crystal, symmetry, case, functional, remark, result, experimental value
CoTiNbSi2, #119, -, PET-OMat-S (machine-learned potential), -, shear modulus (Hill average) 68.43 GPa; Young's modulus (Hill average) 181.0 GPa; elastic constant C11 268.3 GPa; elastic constant C12 117.2 GPa; elastic constant C13 107.2 GPa; elastic constant C33 333.5 GPa, -
Hg3SeTe2, #156, same cell size and shape as Cd3SeTe2, PET-OMAD-S (machine-learned potential), -, shear modulus (Hill average) 11.28 GPa; Young's modulus (Hill average) 31.30 GPa; elastic constant C11 65.92 GPa; elastic constant C12 37.85 GPa; elastic constant C13 33.90 GPa; elastic constant C33 72.61 GPa, -
Ni2CoMgC, #123, -, SevenNet-0 (machine-learned potential), -, shear modulus (Hill average) 32.49 GPa; Young's modulus (Hill average) 90.45 GPa; elastic constant C11 205.7 GPa; elastic constant C12 123.9 GPa; elastic constant C13 89.13 GPa; elastic constant C33 242.9 GPa, -
Ti2V3MoN6, P3m1, -, GFN1-xTB (tight binding), doubtful: it relaxed to a cell whose proportions differ from the given one's by over 8%, shear modulus (Hill average) 74.32 GPa; Young's modulus (Hill average) 198.9 GPa; elastic constant C11 324.2 GPa; elastic constant C12 209.7 GPa; elastic constant C13 118.6 GPa; elastic constant C33 319.3 GPa, -
GaAuBa2O4, #123, -, SevenNet-0 (machine-learned potential), -, shear modulus (Hill average) 39.59 GPa; Young's modulus (Hill average) 102.2 GPa; elastic constant C11 152.1 GPa; elastic constant C12 86.41 GPa; elastic constant C13 44.08 GPa; elastic constant C33 107.5 GPa, -
YLiS2, #166, -, DFT (PBEsol), -, shear modulus (Hill average) 32.85 GPa; Young's modulus (Hill average) 81.56 GPa; elastic constant C11 120.1 GPa; elastic constant C12 33.01 GPa; elastic constant C13 25.38 GPa, -
boron phosphide, #194, -, DFT (LDA), -, shear modulus (Hill average) 48.38 GPa; Young's modulus (Hill average) 119.2 GPa; elastic constant C11 421.9 GPa; elastic constant C12 127.7 GPa; elastic constant C13 0.28 GPa; elastic constant C33 25.26 GPa, "BP (F-43m): shear modulus 136 GPa, Young's modulus 324 GPa"
GaN, P63/mmc, -, PW91, -, shear modulus (Hill average) 65.26 GPa; Young's modulus (Hill average) 177.9 GPa; energy relative to the wurtzite structure 546.7 meV/atom; Poisson's ratio (Hill average) 0.363, "GaN (P63mc): shear modulus 118 GPa, Poisson's ratio 0.255 (isotropic average of measured elastic constants); GaN (hexagonal, P63mc): Young's modulus 305 GPa (Voigt average of measured single-crystal stiffnesses)"
CrMo2TaN4, #187, -, MACE-MPA-0 (machine-learned potential), -, shear modulus (Hill average) 158.2 GPa; Young's modulus (Hill average) 415.3 GPa; elastic constant C11 587.3 GPa; elastic constant C12 246.9 GPa; elastic constant C13 247.4 GPa; elastic constant C33 678.9 GPa, -
GaInAsSb, P3m1, -, DFT (PBEsol), -, shear modulus (Hill average) 27.50 GPa; Young's modulus (Hill average) 70.39 GPa; elastic constant C11 93.97 GPa; elastic constant C12 38.09 GPa; elastic constant C13 25.67 GPa; elastic constant C33 112.6 GPa, -
cubic perovskite strontium ferrate(IV), -, -, SevenNet-0 (machine-learned potential), -, shear modulus (Hill average) 45.25 GPa; Young's modulus (Hill average) 120.2 GPa; elastic constant C11 156.8 GPa; elastic constant C12 96.09 GPa; elastic constant C44 59.09 GPa; Poisson's ratio (Hill average) 0.328, -
RuBiO3, #161, -, MACE-MPA-0 (machine-learned potential), -, shear modulus (Hill average) 36.33 GPa; Young's modulus (Hill average) 99.24 GPa; elastic constant C11 211.5 GPa; elastic constant C12 155.1 GPa; elastic constant C13 92.71 GPa; elastic constant C33 116.0 GPa, -
ordered Zn0.25Cd0.75Se0.5Te0.5, #156, -, SevenNet-0 (machine-learned potential), -, shear modulus (Hill average) 11.43 GPa; Young's modulus (Hill average) 31.27 GPa; elastic constant C11 53.07 GPa; elastic constant C12 33.15 GPa; elastic constant C13 28.91 GPa; elastic constant C33 68.78 GPa, -
CdHgSeTe, P3m1, -, DFT (PBE), -, shear modulus (Hill average) 12.88 GPa; Young's modulus (Hill average) 34.76 GPa; elastic constant C11 55.85 GPa; elastic constant C12 32.08 GPa; elastic constant C13 25.74 GPa; elastic constant C33 68.38 GPa, -
hcp iron, #194, -, EAM (force field), -, shear modulus (Hill average) 43.84 GPa; Young's modulus (Hill average) 118.2 GPa; energy relative to the bcc structure 59.23 meV/atom, "Fe (Im-3m): Young's modulus 210 GPa (99% Fe); Fe (bcc, Im-3m): shear modulus 81.6 GPa"
WHfO4, P21/c, -, PET-MAD-S 1.6 (machine-learned potential), -, shear modulus (Hill average) 82.61 GPa; Young's modulus (Hill average) 223.8 GPa; Poisson's ratio (Hill average) 0.355; longitudinal speed of sound in a polycrystal 6.086 km/s; transverse speed of sound in a polycrystal 2.888 km/s; elastic Debye temperature 423.6 K, -
PtPb3S8, #166, -, DFT (PBE), -, shear modulus (Hill average) 18.20 GPa; Young's modulus (Hill average) 45.48 GPa; elastic constant C11 51.12 GPa; elastic constant C12 15.30 GPa; elastic constant C13 16.95 GPa, -
ordered Ba0.5Sr0.5HfO3, #225, -, DFT (PBEsol), -, shear modulus (Hill average) 109.0 GPa; Young's modulus (Hill average) 270.8 GPa; elastic constant C11 361.7 GPa; elastic constant C12 81.86 GPa; elastic constant C44 92.15 GPa, -
Al5Nb3, #47, -, PET-OMat-S (machine-learned potential), -, shear modulus (Hill average) 68.32 GPa; Young's modulus (Hill average) 174.7 GPa, -
titanium, #225, -, EAM (force field), -, shear modulus (Hill average) 34.03 GPa; Young's modulus (Hill average) 91.55 GPa; elastic constant C11 119.9 GPa; elastic constant C12 87.84 GPa; elastic constant C44 56.00 GPa, "Ti (P63/mmc): shear modulus 45 GPa (298 K, annealed), Young's modulus 110 GPa (approximate)"
MoNbN2, #187, -, MACE-MPA-0 (machine-learned potential), -, shear modulus (Hill average) 177.7 GPa; Young's modulus (Hill average) 467.8 GPa; elastic constant C11 645.7 GPa; elastic constant C12 289.5 GPa; elastic constant C13 268.9 GPa; elastic constant C33 901.2 GPa, -
AlYSi2O7, #5, -, MACE-MPA-0 (machine-learned potential), -, shear modulus (Hill average) 72.48 GPa; Young's modulus (Hill average) 188.1 GPa; Poisson's ratio (Hill average) 0.298; longitudinal speed of sound in a polycrystal 8.137 km/s; transverse speed of sound in a polycrystal 4.368 km/s; elastic Debye temperature 647.4 K, -
WAlN2, #194, -, SevenNet-l3i5 (machine-learned potential), -, shear modulus (Hill average) 45.49 GPa; Young's modulus (Hill average) 129.7 GPa; elastic constant C11 406.9 GPa; elastic constant C12 320.8 GPa; elastic constant C13 185.7 GPa; elastic constant C33 436.9 GPa, -
Li6ZnCl8, Fm-3m, -, MACE-MPA-0 (machine-learned potential), -, shear modulus (Hill average) 17.51 GPa; Young's modulus (Hill average) 44.38 GPa; elastic constant C11 49.34 GPa; elastic constant C12 23.05 GPa; elastic constant C44 21.21 GPa, -